At the PET-OMat-S (machine-learned potential) level, a neutral Zn-site vacancy (V_Zn) (site 2 of 5) in trigonal Cd1 Mg2 O8 Zn5 (P3m1) (64-atom cell, from the pure elements) shows a defect formation enthalpy ΔHf of 5.34 eV. At the HSE06 hybrid DFT level, substitutional rubidium on the potassium site in K2TiO3 (potassium metatitanate) (No. 63) (1 in 12) shows a calculated largest spacing between adjacent energy levels near the Fermi level of 5.288 eV and a calculated E_LUMO − E_HOMO of 5.288 eV. At the DFT (PBEsol) level, a neutral Ti-on-Nb antisite in TiNbGaC (P-6m2) (32-atom cell) shows a density of states N(E) averaged over approximately EF ± 0.4 eV of 0.329 states/eV per atom. At the DFT (PBEsol) level, a (10-10) slab of triberyllium dinitride (Be3N2) (about 7 Å thick, with Mn for the outermost Be) shows a density of states N(E) averaged over approximately EF ± 0.2 eV of 0.325 states/eV per atom, a spin polarization around the Fermi energy of -63.17 % and a max. atomic spin moment ms of 2.293 μ_B. According to CAM-B3LYP, a Te dopant on an I site (Te_I) (site 2 of 3) in orthorhombic ordered ZrI2.5Cl0.5 (Amm2) (5% Te) has a max. atomic spin moment ms of 0.233 μ_B. According to DFT-LDA, the (110) surface of ZrMoO4 (I41/amd) (8.8 Å film) (remark: doubtful) has a max. atomic spin moment ms of 1.016 μ_B. According to rev-vdW-DF2, the (11-20) surface plane of rhombohedral In1 Sr1 Zn2 (R3m) (4.4 Å film) has a density of states N(E) averaged over approximately EF ± 0.2 eV of 0.946 states/eV per atom. According to HSE06 hybrid DFT, the neutral B interstitial (B_i) in hexagonal Al3 Ca2 Pt1 (P63/mmc) (36-atom cell) has a density of states N(E) averaged over approximately EF ± 0.4 eV of 0.256 states/eV per atom. At the r2SCAN meta-GGA level, a neutral Ga vacancy in SrCa2Ga2 (P4/mbm) (30-atom cell) shows a maximum atomic displacement in the host lattice of 0.222 Å. According to DFT (PBEsol), pyrite-type ruthenium disulphide has a calculated largest spacing between adjacent energy levels near the Fermi level of 0.486 eV and a calculated E_LUMO − E_HOMO of 0.486 eV. Measurements on it find a band gap of 1.22 eV (single crystal, optical absorption). At the r2SCAN meta-GGA level, the (110) surface of NbRh (Pmma) (3.7 Å film) shows a density of states N(E) averaged over approximately EF ± 0.2 eV of 0.743 states/eV per atom. According to DFT-LDA, a two-dimensional crystal of rhombohedral bismuth(III) telluride (R-3m) (3 layers) has an ionization potential of 5.26 eV. Measurements on Bi2Te3 (R-3m) find an ionisation energy of 5.3 eV (photoemission threshold).